First-principles data

compound	symmetry	system	theory	remark	result	measured
wurtzite GaP	P63mc	-	HSE	-	calculated widest gap near the Fermi level 2.142 eV; calculated gap between filled and empty levels 2.142 eV	GaP (P63mc): band gap 2.19 eV (nanostructure, film, 10 K, photoluminescence excitation)
Co8Si3Ge	Pm	-	GGA-PBEsol	-	density 8.314 g/cm³; mean distance to the nearest neighbour 2.294 Å; lattice constant a 4.846 Å; lattice constant b 3.690 Å; lattice constant c 7.018 Å; β of the conventional cell 90.14 °	-
Nb2C (10-10) surface	P-3m1	5.4 Å film	DFT-LDA	-	density of states within about 0.2 eV of the Fermi level 1.065 states/eV per atom	-
IrBiO4	P21/c	(001) surface, 11.0 Å film	MACE-MPA-0 (machine-learned potential)	-	surface energy 0.6 J/m2	-
Co8Fe4SiGe3	Pm-3m	-	r²SCAN	-	volume 12 Å³/atom	-
CaMgPd	-	thin film exposing the (100) face, about 14 Å thick, with Cd for the outermost Mg	HSE	-	calculated band gap 0.0 eV	-
In5P2As3	Cm	neutral vacant In site (VIn) (site 5 of 5), 30-atom cell	GGA-PBEsol	doubtful	net spin moment of the cell 0.231 μB; largest spin moment on one atom 0.044 μB	-
GaAl3N3As	P3m1	-	HSE	doubtful: it includes the strain energy of another functional's geometry	energy of formation -0.7 eV/atom	-
InGaNAs (010) surface	Cm	3.7 Å film	r2SCAN+rVV10	-	electron affinity 3.7 eV	-
SrMgZnGa2	I-4m2	Cd substituting for Ga (CdGa), 1 in 10	HSE	-	substitution energy 0.6 eV	-
CrRh2	Cmcm	(010) surface, 6.8 Å film	DFT-LDA	-	density of states within about 0.2 eV of the Fermi level 1.575 states/eV per atom	-
CaTi2In4	I4/mmm	-	HSE	-	bulk modulus 75 GPa	-
Ti4Nb3	P21/m	-	BLYP	-	density of states within about 0.4 eV of the Fermi level 1.558 states/eV per atom	-
Ag8Sn	I4/mmm	-	r²SCAN	doubtful	density of states within about 0.4 eV of the Fermi level 0.249 states/eV per atom	-
alpha-V2O5	Pmmn	Zn substituting for V, 1 in 8	GGA-PBEsol	doubtful: the moment doesn't fit the electron count, so bands are partly filled on this k-mesh	calculated widest gap near the Fermi level 0.487 eV; calculated gap between filled and empty levels 0.000 eV	undoped V2O5 (Pmmn): band gap 2.2 eV
CaMgIn (100) surface	P4/nmm	17.8 Å film	HSE	doubtful: it includes the strain energy of another functional's geometry	surface energy 0.8 J/m2	-